DFT results

We ran r2SCAN+rVV10 on Y2Pt5P2 in P4/mmm and found that its volume is 16.8 Å³/atom.
We ran rVV10 on Fe7Co in Pmmm and found that its net magnetic moment is 2.21 μB/atom.
We ran r2SCAN+rVV10 on RuSe4 in C2/m and found that its volume is 21.2 Å³/atom.
We ran r2SCAN meta-GGA on In3Au2Co2Sb3 in P3m1 and found that its density of states within about 0.2 eV of the Fermi level is 0.523 states/eV per atom, its shear modulus (Hill average) is 26.10 GPa, its Young's modulus (Hill average) is 71.35 GPa, its elastic constant C11 is 129.0 GPa, its elastic constant C12 is 80.56 GPa and its elastic constant C13 is 67.61 GPa.
We ran PBEsol+DMFT on Fe3Co3Pd2 in P4mm and found that its largest lasting moment of a d shell in the paramagnet is 2.610 μB and its largest instantaneous moment of a d shell is 2.816 μB.
When Sr3CuIrO6 in C2/c is calculated with GGA-PBEsol, the lattice constant a is 9.333 Å, the lattice constant b is 9.604 Å, the lattice constant c is 6.662 Å, the density is 6.837 g/cm³, the mean distance to the nearest neighbour is 2.133 Å and the β of the conventional cell is 91.11 °. As measured, it has a = 9.298, b = 9.714, c = 6.71 Å (single crystal, single-crystal X-ray diffraction, on the paper's own axes).
When CoAl3 in P63/mmc (+0.75% uniaxial strain parallel to [0001]) is calculated with HSE06 hybrid DFT, the calculated band gap is 0.00 eV.
We ran r2SCAN meta-GGA on MnFeSi in Cm and found that its volume is 10.5 Å³/atom.
We ran HSE06 hybrid DFT on V4WC4P in R-3m and found that its formation energy is -0.42 eV/atom.
We ran HSE06 hybrid DFT on K3GaH2F4 in C2/m and found that its formation energy is -2.02 eV/atom.
We ran PBEsol+DMFT on Co2AgCu in Cm and found that its largest lasting moment of a d shell in the paramagnet is 1.155 μB, its largest instantaneous moment of a d shell is 1.717 μB and its mass enhancement of the quasiparticles is 3.377.
When Nb4W2AgCu in R-3m is calculated with HSE06 hybrid DFT, the formation energy is 0.26 eV/atom.